First-principles data

Task: estimate the PBE+D3(BJ) result for Cd3HgS2Se2 (Pmm2) (+1.5% biaxial strain in the (100) plane).
Answer: V/N 27.5 Å^3/atom

Task: estimate the DFT-LDA result for Ag3Bi (Pmm2).
Answer: V/N 19.4 Å^3/atom

Task: estimate the GGA-PBEsol result for Ag2CuSn (P3m1).
Answer: V/N 17.5 Å^3/atom

Task: estimate the PET-MAD-S 1.6 (machine-learned potential) result for PbSiSb2 (P3m1).
Answer: V/N 34.7 Å^3/atom

Task: estimate the PET-OMAD-S (machine-learned potential) result for KLaSnTiO6 (F-43m).
Answer: V/N 12.6 Å^3/atom

Q: What does DFT-LDA give for LiAu2Sb2 (I4/mmm)?
A: The V/N is 23.7 Å^3/atom.

Task: estimate the PET-OMAD-S (machine-learned potential) result for CoPdPt2Ge2Si2 (I4mm) (+1% biaxial strain in the (001) plane).
Answer: V/N 14.3 Å^3/atom

Q: What does rev-vdW-DF2 give for h-boron nitride (P63/mmc)?
A: The V/N is 9.0 Å^3/atom.
Experiment gives BN (P63/mmc) a volume of 9.04 Å³/atom (diffraction).

Q: What does PET-OMAD-S (machine-learned potential) give for Ca2TiGeAs4 (I-4)?
A: The V/N is 24.6 Å^3/atom.

Q: What does SCAN give for zinc-blende GaSb (F-43m)?
A: The V/N is 28.8 Å^3/atom.

Q: What does GFN1-xTB (tight binding) give for SiSn (F-43m)?
A: The V/N is 27.4 Å^3/atom.

Task: estimate the GGA-PBEsol result for Ga3P2As (P3m1) (at 8 GPa).
Answer: V/N 19.2 Å^3/atom